First-principles data

compound & symmetry & theory & result & lab value \\
\hline
tetragonal RbNa$_2$VO$_4$ & I$\bar{4}$2m, tetragonal & hybrid DFT (HSE06) & calculated VBM–CBM gap 5.49 eV & - \\
orthorhombic BaHgO$_2$ & Pnnm, orthorhombic & r2SCANh & atomic volume 20.9 Å^3/atom & BaHgO2 (P6322): volume 20.59 Å³/atom (diffraction) \\
orthorhombic Cs$_2$Te$_2$ & Pbam, orthorhombic & r2SCAN+rVV10 & heat of formation -1.10 eV/atom & - \\
orthorhombic Rb$_2$CuBi & Cmcm, orthorhombic & HSEsol & heat of formation -0.28 eV/atom & - \\
La2MgZrO6 & P21/c & DFT (PBE) & net spin moment 0.00 μ_B/atom & - \\
FeAl2O4 & I41/amd & hybrid DFT (HSE06) & calculated VBM–CBM gap 3.53 eV & - \\
monoclinic Cs$_2$MnI$_4$ & P2$_1$/m, monoclinic & DFT (PBE) & atomic volume 51.9 Å^3/atom & - \\
Ca2PBr & R-3m & r2SCAN+rVV10 & atomic volume 26.7 Å^3/atom & - \\
Ruddlesden-Popper Eu$_2$TiO$_4$ & - & r2SCAN+rVV10 & atomic volume 13.1 Å^3/atom & - \\
tetragonal Cs$_2$SrBr$_2$Cl$_2$ & I4/mmm, tetragonal & DFT (r2SCAN) & net spin moment 0.00 μ_B/atom & - \\
orthorhombic CsAuTe & Pmma, orthorhombic & DFT (r2SCAN) & optical dielectric constant calculated with r2SCAN 5.07 & - \\
cubic Cs$_6$PtI & Fm$\bar{3}$m, cubic & DFT (r2SCAN) & atomic volume 94.2 Å^3/atom & - \\
monoclinic TlP & P2$_1$/c, monoclinic & hybrid DFT (HSE06) & calculated VBM–CBM gap 0.00 eV & - \\
rhombohedral ScAlO$_3$ & R$\bar{3}$c, rhombohedral & DFT (PBE) & mass density 4.11 g/cm^3; formation energy with respect to competing phases 116 meV atom⁻¹; E$_{coh}$ per atom 6.53 eV/atom & ScAlO3 (perovskite, Pnma): density 4.28 g/cm³ \\
monoclinic LiFe$_3$O$_5$ & P2$_1$, monoclinic & DFT (r2SCAN) & calculated E$_g$^dir 1.39 eV & - \\
monoclinic BaFeF$_6$ & C2/m, monoclinic & r2SCAN+U & energy required to liberate one F$_2$ molecule 0.75 eV per molecule; mass of F$_2$ liberated in step 1 per unit mass of starting material 6.2 % & - \\
hexagonal RbLuMg$_3$Se$_5$ & P6$_3$mc, hexagonal & r2SCAN+rVV10, from the elastic constants & polycrystalline P-wave velocity V$_P$ 4.04 km/s; polycrystalline shear wave velocity v$_s$ 2.08 km/s; Debye characteristic temperature from elastic data 229 K & - \\
monoclinic KCr$_2$F$_5$ & P2$_1$/m, monoclinic & r2SCAN+U+rVV10 & calculated VBM–CBM gap 2.45 eV & - \\
hexagonal La$_3$Rh$_9$Ga$_2$Ge$_4$ & P$\bar{6}$2m, hexagonal & DFT (r2SCAN) & net spin moment 0.00 μ_B/atom & - \\
Sr3SnH2 & Cmcm & r2SCANh & calculated VBM–CBM gap 0.80 eV & - \\
LiNi3Se3 & Pmmn & the learned potential PET-OMATPES, at its own relaxed structure and not DFT's & volume after relaxation with a machine learning potential 17.55 Å^3/atom; formation energy from a machine learning potential at its own optimized geometries -0.449 eV/atom; formation energy with respect to competing phases, with relaxations and energies from the same ML interatomic potential 102 meV atom⁻¹ & - \\
L12 LaTl$_3$ & - & DFT (r2SCAN) & elastic shear modulus 22 GPa; Young's modulus of elasticity 57 GPa & - \\
rhombohedral Hf$_2$CN & R$\bar{3}$m, rhombohedral & DFT (r2SCAN) & heat of formation -1.56 eV/atom & - \\
CaW2O7 & R-3m & hybrid DFT (HSE06) & calculated E$_g$^dir 5.98 eV; mass density 3.44 g/cm^3; formation energy with respect to competing phases 37 meV atom⁻¹ & - \\
orthorhombic NaHf$_2$N$_3$ & Cmc2$_1$, orthorhombic & hybrid DFT (HSE06) & calculated VBM–CBM gap 3.63 eV & - \\
tetragonal Li$_2$NiZrO$_4$ & P4/mmm, tetragonal & DFT (PBE) & net spin moment 0.00 μ_B/atom & - \\
orthorhombic Gd$_3$Pd$_6$Si$_4$ & Cmmm, orthorhombic & DFT (r2SCAN) & mass density 8.62 g/cm^3; formation energy with respect to competing phases 35 meV atom⁻¹; E$_{coh}$ per atom 5.18 eV/atom; DOS at E$_F$ 0.55 per eV per atom & - \\
YMn4Fe4Ga4 & I4/mmm & DFT (PBE) & atomic volume 14.0 Å^3/atom & - \\
orthorhombic Ba$_2$CuReO$_6$ & Imm2, orthorhombic & DFT (r2SCAN) & calculated VBM–CBM gap 0.55 eV & - \\
orthorhombic PrCr$_2$B$_6$ & Immm, orthorhombic & DFT (PBE) & heat of formation -0.51 eV/atom & - \\
Cu2GeTe2Se & Cc & hybrid DFT (HSE06) & calculated E$_g$^dir 0.29 eV & - \\
trigonal Sr$_2$MgHg$_3$Bi$_4$ & P3m1, trigonal & r2SCAN+rVV10 & atomic volume 32.2 Å^3/atom & - \\